First-principles data

crystal  space group  system  theory  remark  result  experiment
monoclinic SnSi3O8  C2/m, No. 12  -  DFT-PBEsol  -  calculated energy gap 3.44 eV  -
α-GeS  -  -  rev-vdW-DF2  -  volume 20.9 A^3/atom  volume = 20.48 Å³/atom (diffraction)
wurtzite BP  -  -  MACE-MPA-0 (machine-learned potential)  -  maximum zone-centre phonon frequency ω_max of the modelled cell 509.5 1/cm  -
Al2SeS  P63mc  sheet, 3 layers  PBE+D3(BJ)  -  calculated energy gap 1.49 eV  -
orthorhombic SiS2  Ibam, No. 72  -  HSE06@PBE  -  calculated energy gap 3.65 eV  -
orthorhombic MgSiN2  Pna21  (100) surface, 10.6 Å film  PBE0@PBE  -  calculated energy gap 4.16 eV  bulk MgSiN2 (wurtzite-type superstructure, orthorhombic, Pna21): band gap = 5.6 eV (powder, X-ray absorption and emission spectroscopy)
monoclinic Nb2Ta3C5  C2/m, No. 12  -  revTPSS  -  electronic density of states near the Fermi level (within about 0.4 eV) 0.326 states/eV per atom  -
(100)-oriented orthorhombic CoTiSi surface  Pnma, No. 62  film thickness 6.1 Å  MACE-MPA-0 (machine-learned potential)  -  surface energy σ 2.76 J m⁻²  -
(11-20)-oriented rhombohedral Zn2AsBr surface  R3m, No. 160  film thickness 4.0 Å  WC  doubtful: it includes the strain energy of another functional's geometry  surface energy σ 0.29 J m⁻²  -
orthorhombic CrI2  -  isolated sheet, 4 ML  r2SCAN+rVV10  doubtful  E_vac − E_VBM 4.79 eV  -
InGa2ScN4  P3m1  -  DFT-HSE06  -  calculated energy gap 2.26 eV  -
monoclinic SnGeS3Se  C2/m, No. 12  neutral S_{Ge} center, 24-site supercell, all Δμ = 0 relative to the elemental phases  PET-OMAD-S+D3(BJ) (machine-learned potential)  -  defect formation energy 1.47 eV  -
cubic Hg3ZnS4  P-43m, No. 215  -  DFT-PBE  doubtful: it includes the strain energy of another functional's geometry  alloy formation enthalpy from the F-43m parent compounds ZnS and HgS 15.33 meV atom⁻¹  -
orthorhombic Al3In3PAs5  Pmm2, No. 25  neutral Vac_{As} center (site 3 of 5), 24-site supercell, all Δμ = 0 relative to the elemental phases  DFT-PBE  -  defect formation energy 2.12 eV  -
(11-20)-oriented rhombohedral InBP2 surface  R3m, No. 160  film thickness 3.7 Å  DFT-PBE  -  E_vac − E_VBM 5.36 eV  -
hexagonal WS2  P63/mmc, No. 194  isolated sheet, 2 ML  PBE+D3(BJ)  -  cleavage energy 0.58 J m⁻²  -
rhombohedral In2TeSe  R3m, No. 160  -4.5% biaxial strain in the (0001) plane, indexed on the ordered cell  PBE+D3(BJ)  -  a-axis length 3.995 angstrom; lattice parameter c 26.23 angstrom  -
(010)-oriented monoclinic AgAuPt2 surface  C2/m, No. 12  film thickness 4.2 Å  DFT-PBEsol  -  mean nearest-neighbor separation 2.692 angstrom; z_max − z_min of the slab's atomic positions 2.847 angstrom; minimum interatomic distance 2.537 angstrom  -
diamond (C)  -  (110) face, hydrogen-terminated film, 18.9 Å thick  DFT-r2SCAN  -  electron affinity χ 0.59 eV  -
(010)-oriented orthorhombic ZnCdO2 surface  Pmc21, No. 26  film thickness 12.0 Å  MACE-MPA-0+D3(BJ) (machine-learned potential)  -  surface energy σ 1.00 J m⁻²  -
tetragonal CdCsIBr2  P4/mmm, No. 123  -  DFT-r2SCAN  doubtful: the cell and its end members may not have kept one structure  alloy formation enthalpy from the Pm-3m parent compounds CsCdBr3 and CsCdI3 10.49 meV atom⁻¹  -
PdAg2  C2/m  (100) surface, 9.2 Å film  SevenNet-0 (machine-learned potential)  -  surface energy σ 0.99 J m⁻²  -
trigonal Al2AsSb  P3m1, No. 156  neutral Vac_{Sb} center, 36-site supercell, all Δμ = 0 relative to the elemental phases  SevenNet-l3i5+D3(BJ) (machine-learned potential)  -  defect formation energy 2.29 eV  -
(001)-oriented monoclinic Cr3S4 surface  -  film thickness 16.2 Å  DFT-PBE  -  net magnetic moment μ 1.21 Bohr magnetons per atom  -